Simulation summary

crystal; symmetry; system; theory; remark; top optical phonon [cm⁻¹]; measured
In2CTe; #160; -; GGA-PBE; without LO-TO splitting; 476; -
Sb3As; #166; +3% (0001) biaxial strain, out-of-plane dimension fixed; DFT-LDA; without LO-TO splitting; 173; -
Cu3Au-type TaIr3; -; (001) plane strained biaxially by +2.25%; r²SCAN; without LO-TO splitting; 171; -
alpha-Li3N; -; (0001) plane strained biaxially by +0.5%; AM05; without LO-TO splitting; 689; -
L12 La3In; Pm-3m; -2% biaxial strain in the (110) plane; MACE-MPA-0 (machine-learned potential); without LO-TO splitting; 97; -
Ba2LaTaO6; #25; -; GGA-PBEsol; without LO-TO splitting; 781; -
Pd3PtGe2Ga2; Pm; -; SevenNet-l3i5 (machine-learned potential); without LO-TO splitting; 202; -
β-Sn3N4; -; -; SevenNet-l3i5 (machine-learned potential); without LO-TO splitting; 709; -
AlGaO3; #161; -; GGA-PBEsol; without LO-TO splitting; 702; -
Ta3VO10; Pm; +1.5% biaxial strain in the (100) plane, other dimensions held; PET-MAD-S 1.6 (machine-learned potential); without LO-TO splitting; 946; -
anatase-type SnO2; -; -; DFT-LDA; without LO-TO splitting; 748; SnO2 (P42/mnm): highest zone-centre phonon = 781 cm⁻¹ (Raman)
infinite-layer CaCoO2; #123; -; GGA-PBE; without LO-TO splitting; 600; -